Calculations on tetragonal WSi$_2$ in I4/mmm (uniaxial strain ∥ [001]: -3.6%) with PBE yield an average Poisson strain of 0.661 %.
Calculations on trigonal Cd$_2$ZnSeTe$_2$ in P3m1 (-1.6% equibiaxial strain in (10$\bar{1}$0)) with PBEsol yield a cell volume per atom of 29.6 Å³/atom.
With PBE, we obtain for InAlN2 in P3m1 a conduction-band effective mass of 0.14 m_0.
Calculations on orthorhombic SnGe$_3$O$_8$ in Immm with GLLB-SC yield a computed electronic band gap of 3.08 eV.
Calculations on trigonal MoNb$_3$S$_4$Se$_4$ in P3m1 with PBE+D3(BJ) yield a mass density of 5.777 g cm⁻³, a mean NN distance of 2.503 Å, an a-axis length of 3.321 Å, a lattice constant c of 24.64 Å and a mean distance d$_{avg}$ of the 6 nearest atoms from the Mo site of 2.487 Å.
Calculations on L12 ScPt$_3$ with r²SCAN (remark: doubtful) yield a mean carrier speed at the Fermi energy of 4.021 10⁵ m/s.
With optB86b-vdW, we obtain for tetragonal perovskite PbVO$_3$ (ferromagnetic order) (remark: doubtful: it includes the strain energy of another functional's geometry) a formation energy per atom of -2.09 eV atom⁻¹.
With LDA, we obtain for SnGe7Te8 in Cm (remark: doubtful: it includes the strain energy of another functional's geometry) a formation energy per atom of -0.03 eV atom⁻¹.
With PBE, we obtain for tetragonal SnSiGe$_2$ in I$\bar{4}$2d (+2% uniaxial deformation along [001], cell otherwise fixed) a computed electronic band gap of 0.00 eV.
Calculations on AuNi in P4/mmm with PBE yield a c-axis Drude plasma frequency of 5.772 eV, an orientationally averaged ρλ figure of merit of 6.905 10⁻¹⁶ Ω m², a (ρλ)_ab of 7.050 10⁻¹⁶ Ω m², an out-of-plane (c-axis) ρλ product of 6.632 10⁻¹⁶ Ω m² and a Poisson's ratio (Voigt–Reuss–Hill average) of 0.413.
With vdW-DF-cx, we obtain for TaSe2 in P63/mmc (on the lattice of TaS2) a DOS near E$_F$ (about ±0.2 eV) of 0.643 states/eV per atom.
With PBEsol, we obtain for cubic Pt$_2$Si in Fm$\bar{3}$m a computed electronic band gap of 0.00 eV.
With PBE, we obtain for trigonal CdZnTe$_2$ in P3m1 (-1% equibiaxial strain in (0001)) a computed electronic band gap of 0.66 eV.
Calculations on rhombohedral Al$_2$O$_3$ in R$\bar{3}$ with MACE-MPA-0+D3(BJ) (machine-learned potential) yield a cell volume per atom of 9.0 Å³/atom. When Al2O3 (R-3c) is measured, the volume is 8.47 Å³/atom (300 K, diffraction).
Calculations on ZrTiCo2Sb2 in P-4m2 with LDA yield a computed E$_g$^dir of 1.211 eV.
With r²SCAN+rVV10, we obtain for trigonal PtSiCSn in P3m1 (+1.5% equibiaxial strain in (0001)) a computed electronic band gap of 0.00 eV.
With MACE-MPA-0 (machine-learned potential), we obtain for monoclinic Ge$_2$Sc$_2$Se$_2$Te$_3$ in Cm a lowest q = 0 optical phonon frequency ν$_{opt}$ (minus sign if imaginary) of -52.06 cm-1.
With PET-OMat-S (machine-learned potential), we obtain for monoclinic ZrO$_2$ (-1% equibiaxial strain in (010)) a cell volume per atom of 11.9 Å³/atom. In experiments on unstrained ZrO2 (P21/c), the volume is 11.72 Å³/atom (diffraction).
With PBEsol, we obtain for NbMoN2 in P-6m2 (at 7.5 GPa) (remark: without LO-TO splitting) a top zone-centre optical mode of 606 cm-1.
Calculations on tetragonal Sr$_2$CuCrO$_4$ in P4/mmm with PET-OMat-S (machine-learned potential) (remark: not the ground state) yield a bulk modulus B$_0$ of 105 GPa.
With revPBE+D3(BJ), we obtain for tetragonal Ga$_3$PAs$_2$ in I$\bar{4}$m2 (remark: doubtful: it includes the strain energy of another functional's geometry) a formation energy per atom of -0.30 eV atom⁻¹.
Calculations on monoclinic SnSi$_5$C$_2$Ge$_4$ in Pm (-0.5% equibiaxial strain in (001)) with PBEsol (remark: doubtful) yield a DOS near E$_F$ (about ±0.4 eV) of 0.209 states/eV per atom and an energy relative to the unstrained structure of 0.553 meV/atom.
Calculations on tetragonal LuOs$_2$Si$_2$ in I4/mmm (+1.5% equibiaxial strain in (100)) with r²SCAN yield a cell volume per atom of 16.6 Å³/atom.
Calculations on hexagonal NbWV$_2$S$_8$ in P$\bar{6}$m2 (ferromagnetic order) with LDA yield a DOS near E$_F$ (about ±0.4 eV) of 0.557 states/eV per atom and a largest atomic spin magnetic moment of 0.003 Bohr magnetons.